DFT results

K2HgSnSe4 [I-42m], neutral Hg vacancy, 32-atom cell
functional: DFT (PBEsol)
calculated widest gap in the density of states around EF: 1.458 eV
calculated HOMO-LUMO gap: 0.000 eV
experimental value: undoped K2HgSnSe4 (tetragonal): band gap 2.01 eV

tetragonal AgCu2BiF8 [I-4, tetragonal], neutral silver antisite on the copper site (Ag_{Cu}) (site 2 of 2), supercell of 24 atoms
functional: HSEsol
remark: doubtful
calculated widest gap in the density of states around EF: 2.025 eV

CsAuTe2Se [C2/c], neutral Te vacancy, 40-atom cell
functional: HSE06 hybrid DFT
calculated widest gap in the density of states around EF: 1.399 eV
calculated HOMO-LUMO gap: 1.399 eV

tetradymite-type Bi2Te2Se, sodium incorporated on the bismuth sublattice (Na_{Bi}), substitution level 1/14
functional: r2SCAN meta-GGA
calculated widest gap in the density of states around EF: 0.703 eV
calculated HOMO-LUMO gap: 0.000 eV
experimental value: undoped Bi2Te2Se (R-3m): band gap 0.3 eV

rhombohedral Mg2Pb2SnS5 [R3m, rhombohedral], neutral lead vacancy (V_{Pb}) (site 1 of 2), supercell of 30 atoms
functional: HISS
calculated widest gap in the density of states around EF: 2.007 eV
calculated HOMO-LUMO gap: 2.007 eV

orthorhombic Al7P6As [Imm2, orthorhombic], neutral aluminum vacancy (V_{Al}) (site 2 of 4), supercell of 28 atoms
functional: HSE06 hybrid DFT
remark: doubtful: the moment doesn't fit the electron count, so bands are partly filled on this k-mesh
calculated widest gap in the density of states around EF: 1.002 eV
calculated HOMO-LUMO gap: 0.000 eV
net spin magnetization integrated over the cell: 1.499 Bohr magnetons
maximum atom-resolved spin moment: 0.228 Bohr magnetons

triclinic polonium tetraiodide (PoI4) [P-1, triclinic], bromine incorporated on the iodine sublattice (Br_{I}) (2-fold site), substitution level 1/24
functional: HSE06+D3(BJ)
calculated widest gap in the density of states around EF: 2.351 eV
calculated HOMO-LUMO gap: 2.351 eV

monoclinic KN2O2SF5 [P2_1/m, monoclinic]
functional: evGW0@r2SCAN
calculated widest gap in the density of states around EF: 8.194 eV
calculated HOMO-LUMO gap: 8.194 eV

monoclinic Ga6PAs2Sb3 [Cm, monoclinic], neutral antimony antisite on the arsenic site (Sb_{As}) (site 2 of 2), supercell of 36 atoms
functional: PBEsol0
calculated widest gap in the density of states around EF: 1.370 eV
calculated HOMO-LUMO gap: 1.370 eV

orthorhombic NaTl3Br4 [Cmmm, orthorhombic], neutral thallium vacancy (V_{Tl}) (site 1 of 2), supercell of 32 atoms
functional: HSE06 hybrid DFT
remark: doubtful: the k-mesh, or the interpolation on it, may be too coarse
calculated widest gap in the density of states around EF: 2.788 eV

CrGaSe3 [Cc]
functional: r2SCAN+rVV10
calculated widest gap in the density of states around EF: 0.750 eV
calculated HOMO-LUMO gap: 0.750 eV

monoclinic InAl7P5As3 [Cm, monoclinic], neutral arsenic vacancy (V_{As}) (site 2 of 3), supercell of 32 atoms
functional: DFT (PBEsol)
calculated widest gap in the density of states around EF: 0.345 eV
calculated HOMO-LUMO gap: 0.000 eV

tetragonal Fr2PtH2 [I4/mmm, tetragonal], palladium incorporated on the platinum sublattice (Pd_{Pt}), substitution level 1/5
functional: HISS
calculated widest gap in the density of states around EF: 1.885 eV
calculated HOMO-LUMO gap: 1.885 eV

alpha-strontium metasilicate
functional: r2SCAN meta-GGA
calculated widest gap in the density of states around EF: 5.325 eV
calculated HOMO-LUMO gap: 5.325 eV

CdHgSSe [P3m1], P substituting for S (next to 4 Cd), 1 in 9
functional: HSE06 hybrid DFT
calculated widest gap in the density of states around EF: 0.591 eV
calculated HOMO-LUMO gap: 0.000 eV

BaTiNiP2 [I-4m2], Zn substituting for Ni, 1 in 5
functional: HSEsol
calculated widest gap in the density of states around EF: 0.450 eV

chalcopyrite CuGaS2 [I-42d]
functional: r2SCANh
calculated widest gap in the density of states around EF: 2.034 eV
calculated HOMO-LUMO gap: 2.034 eV
experimental value: band gap 2.4 eV (chalcopyrite)

rhombohedral SnGe2Si3N8 [R3m, rhombohedral], lead incorporated on the germanium sublattice (Pb_{Ge}) (4-fold site), substitution level 1/4
functional: DD-RSH-CAM
calculated widest gap in the density of states around EF: 3.342 eV
calculated HOMO-LUMO gap: 3.342 eV

rhombohedral Be3ZnS3Se [R3m, rhombohedral], tellurium incorporated on the selenium sublattice (Te_{Se}), substitution level 1/4
functional: MN15
calculated widest gap in the density of states around EF: 3.163 eV
calculated HOMO-LUMO gap: 3.163 eV

K3Ag3Os3I2Cl16 [P1], close pair
functional: DFT (PBEsol)
calculated widest gap in the density of states around EF: 1.540 eV
calculated HOMO-LUMO gap: 0.023 eV

SnGe5Se3Te3 [Cm], In substituting for Ge (site 2 of 5), 6.67% In
functional: HSE06 hybrid DFT
calculated widest gap in the density of states around EF: 0.301 eV
calculated HOMO-LUMO gap: 0.000 eV

In3GaP4 [Pm]
functional: DD-r2SCANH
calculated widest gap in the density of states around EF: 1.577 eV
calculated HOMO-LUMO gap: 1.577 eV
experimental value: In0.75Ga0.25P (P63mc): band gap 1.6 eV (nanostructure, 10 K, photoluminescence assigned to band-to-band emission)

monoclinic Sn4Ge4SSe7 [Pm, monoclinic]
functional: HSE06 hybrid DFT
calculated widest gap in the density of states around EF: 1.052 eV
calculated HOMO-LUMO gap: 1.052 eV

ilmenite-type magnesium metagermanate, carbon incorporated on the germanium sublattice (C_{Ge}), substitution level 1/8
functional: HSE06 hybrid DFT
calculated widest gap in the density of states around EF: 5.013 eV
calculated HOMO-LUMO gap: 5.013 eV
experimental value: undoped MgGeO3 (Pbca): optical gap 5.68 eV (polycrystal, 295 K, diffuse reflectance)

MgPb3S3Se [R3m]
functional: DD-RSH-CAM
calculated widest gap in the density of states around EF: 0.620 eV
calculated HOMO-LUMO gap: 0.620 eV

delafossite copper aluminum oxide [R-3m, rhombohedral], germanium incorporated on the copper sublattice (Ge_{Cu}), substitution level 1/7
functional: MN12-L
calculated widest gap in the density of states around EF: 1.194 eV
calculated HOMO-LUMO gap: 0.000 eV

rhombohedral BaVS2O8 [R-3, rhombohedral], neutral sulfur vacancy (Vac_{S}), supercell of 36 atoms
functional: r2SCAN0
calculated widest gap in the density of states around EF: 4.147 eV
calculated HOMO-LUMO gap: 4.147 eV
net spin magnetization integrated over the cell: 3 Bohr magnetons
maximum atom-resolved spin moment: 0.835 Bohr magnetons

trigonal Al6P2As3Sb [P3m1, trigonal], sulfur incorporated on the arsenic sublattice (S_{As}) (site 3 of 3), substitution level 1/9
functional: r2SCAN meta-GGA
remark: doubtful
calculated widest gap in the density of states around EF: 0.568 eV

Al2CS [I-42d], Cl substituting for S, 1 in 10
functional: DFT (PBEsol)
calculated widest gap in the density of states around EF: 1.595 eV
calculated HOMO-LUMO gap: 0.000 eV

InNbO4 [P2/c]
functional: r2SCAN meta-GGA
calculated widest gap in the density of states around EF: 3.768 eV
calculated HOMO-LUMO gap: 3.768 eV

cubic CaGd2O4 [Fd-3m, cubic]
functional: HSE06 hybrid DFT
calculated widest gap in the density of states around EF: 5.157 eV
calculated HOMO-LUMO gap: 5.157 eV
maximum atom-resolved spin moment: 6.931 Bohr magnetons

CdI2-type silicon disulfide, lithium incorporated on the silicon sublattice (Li_{Si}), substitution level 1/9
functional: DFT-LDA
calculated widest gap in the density of states around EF: 1.085 eV
calculated HOMO-LUMO gap: 0.000 eV